Simulation summary

Crystal & Symmetry & Case & Method & Remark & Result & expt. \\
\hline
Hf$_{3}$BO & Pnma, No. 62 & - & r²SCAN & - & elastic shear modulus 134 GPa; E-modulus 325 GPa & - \\
Mn$_{2}$Pd$_{7}$I(001) surface & I4/mmm, No. 139 & slab: large & RPBE & - & H adsorption energy (RPBE) 0.10 eV; ΔE_CO* (RPBE) -0.01 eV; RPBE ΔΔE_ads (H − CO) 0.11 eV & - \\
Ca2Mo3O8 & P-1 & - & r2SCAN+U & the magnetic order is undecided & net magnetic moment μ 0.15 μB per atom & - \\
MgZnGaS3Cl & Pm & - & HSE06 & - & calculated smallest direct band-gap energy E$_{g}$,dir 2.40 eV; mass per unit volume 3.13 g/cm³; energy above the convex hull of competing phases 42 meV per atom & - \\
TlCu$_{3}$Ni$_{3}$Ga(P$_{2}$O$_{7}$)$_{4}$ & P1, No. 1 & - & r2SCAN+U & - & mean atomic volume 11.2 Å³/atom & - \\
WO$_{3}$ & P$\bar{4}$2$_{1}$m, No. 113 & - & HSE06 & - & calculated bandgap 3.20 eV & WO3 (P21/c): band gap 2.7 eV (n-type) \\
H6Si4O5 & P321 & - & r2SCAN+D4 & - & mass per unit volume 1.39 g/cm³; energy above the convex hull of competing phases 57 meV per atom & - \\
KPaO3 & Pm-3m & - & r²SCAN & - & mean surface energy of the equilibrium morphology 1.04 J m⁻²; fraction of the Wulff shape covered by the predominant {hkl} family 69 %; particle flatness (Wulff model) 1; elongation of the crystal's equilibrium form 1; sphericity of the Wulff shape 0.94; E$_{form}$ (5 nm NP) -3.230 eV/atom & - \\
Ni7IrAs7TeSe8 & P1 & (100) surface, no spin & r²SCAN & - & surface energy σ 0.40 J m⁻² & - \\
CaHg$_{10}$TcTe$_{4}$S$_{8}$ & P1, No. 1 & - & r2SCAN+rVV10 & - & formation energy per atom -0.27 eV/atom & - \\
VO(PO4) & P4/n & - & r2SCAN+rVV10 & - & energy cost of exfoliation per unit area (ΔE$_{exf}$) 32.5 meV/Å²; E$_{exf}$ (no vdW term) 14.0 meV/Å² & - \\
Na$_{3}$As(0001) surface & P6$_{3}$cm, No. 185 & - & r2SCAN+rVV10 & - & surface energy σ 0.40 J m⁻² & - \\
FeZn$_{2}$(301) surface & P4/mmm, No. 123 & - & r²SCAN & - & surface energy σ 1.22 J m⁻² & - \\
Pt$_{4}$Bi$_{3}$Sb$_{5}$ & P1, No. 1 & - & r²SCAN & - & net magnetic moment μ 0.00 μB per atom & - \\
D022 VAl3 & I4/mmm & - & r²SCAN & - & mass per unit volume 3.79 g/cm³; energy above the convex hull of competing phases -108 meV per atom; cohesive energy per atom 4.20 eV/atom; electronic DOS g(E$_{F}$) 0.17 per eV per atom & - \\
BaAl$_{2}$Te$_{4}$(311) surface & Fddd, No. 70 & - & r2SCAN+rVV10 & - & surface energy σ 0.46 J m⁻² & - \\
ordered Mg$_{0.75}$Hg$_{0.25}$Te & P$\bar{4}$3m, No. 215 & - & r2SCAN+rVV10 & - & formation energy per atom -0.80 eV/atom & - \\
ZnCl$_{2}$ & P2$_{1}$/c, No. 14 & - & r2SCAN+rVV10 & - & mean atomic volume 23.9 Å³/atom & volume 25.33 Å³/atom (diffraction) \\
Y$_{2}$NiRhBi$_{2}$ & P$\bar{4}$m2, No. 115 & - & r²SCAN & - & mean atomic volume 23.4 Å³/atom & - \\
MoSi$_{2}$O$_{7}$ & P2/c, No. 13 & - & r2SCAN+U+rVV10 & - & B$_{0}$ 43 GPa & - \\
Nd$_{3}$BeAlSe$_{3}$S$_{4}$ & P6$_{3}$mc, No. 186 & P atom occupying a S lattice site (P$_{\mathrm{S}}$) & the study of a defect (r2SCAN, against HSE06's band edges) & - & ΔH$_{f}$ of the defect at E$_{F}$ = E$_{VBM}$ + E$_{g}$/2 in its most favorable growth limit 1.21 eV & - \\
Y$_{2}$OsIr$_{3}$ & R$\bar{3}$m, No. 166 & - & r²SCAN & - & calculated bandgap 0.00 eV & - \\
Sc2Ti3B2C4 & P63/mmc & (10-12) surface & r²SCAN & - & surface energy σ 2.66 J m⁻² & - \\
Ag3CrF6 & R-3c & (01-12) surface & the study of adsorption in HSE06+D4 (starting from r2SCAN's structures) & - & HSE06-D4 adsorption energy of CO -0.85 eV & - \\
CrB-type YSi & - & - & a learned potential, on slabs that it relaxed and DFT didn't & - & average surface energy of the equilibrium crystal shape from slabs relaxed with a machine-learned potential rather than DFT 1.40 J m⁻²; Wulff area fraction of the main facet family from slabs relaxed with a machine-learning potential but not with DFT 55 %; flatness of the equilibrium crystal shape from slabs relaxed with a machine-learning potential rather than DFT 1.06; elongation of the equilibrium crystal shape from slabs relaxed with a machine-learned potential rather than DFT 1.11; Wulff particle sphericity Ψ (surface slabs relaxed by a machine-learning force field, not DFT) 0.92 & - \\
defect chalcopyrite CoGa$_{2}$S$_{4}$ & - & - & r2SCAN+rVV10 & - & max. atomic moment 2.33 μB; saturation magnetisation μ_0M_s 0.00 T; energy advantage of parallel spin alignment over the best alternative arrangement -10 meV per magnetic atom & - \\
Ca$_{2}$LaReO$_{4}$(PO$_{4}$)$_{2}$ & I4$_{1}$/amd, No. 141 & - & r²SCAN & - & mass per unit volume 4.45 g/cm³; energy above the convex hull of competing phases 45 meV per atom; cohesive energy per atom 5.96 eV/atom & - \\
Fe$_{6}$SiSb$_{3}$ & P6$_{3}$/m, No. 176 & - & r²SCAN & - & net magnetic moment μ 1.55 μB per atom & - \\
Ga8SbAs7 & P-42m & - & r²SCAN & - & mean atomic volume 23.5 Å³/atom & - \\
Cu6GaGe & Pmm2 & - & r²SCAN & - & B$_{0}$ 147 GPa & - \\
Li$_{5}$Ag$_{15}$Po$_{3}$ & P$\bar{3}$, No. 147 & neutral Li vacancy (V$_{\mathrm{Li}}$), Li-rich & r²SCAN & - & defect formation energy 1.47 eV & - \\
LiGaS2 & P-4m2 & - & HSE06 & - & calculated bandgap 3.43 eV & LiGaS2 (orthorhombic Pna21): band gap 4.15 eV (single crystal, optical absorption) \\